Benchmark for Ba2La2ZnW2O12 (R-3)

### Band gap
| source | value | notes |
|---|---|---|
| OFR2 | 3.34 eV | calculated |
| HSE03 | 4.53 eV | calculated |
| HSE06 | 4.75 eV | calculated |
| r2SCAN | 3.65 eV | calculated |
| SCAN | 3.70 eV | calculated |
| WC | 3.29 eV | calculated |
| GW (G0W0@r²SCAN) | 5.21 eV | calculated |
| PBEsol | 3.19 eV | calculated |
| measured | 3.75 eV | powder, diffuse reflectance |

### Static dielectric constant
| source | value | notes |
|---|---|---|
| r2SCAN | 26.6 | calculated |
| measured | 21.6 | polycrystal, 98% dense, Hakki-Coleman microwave resonator |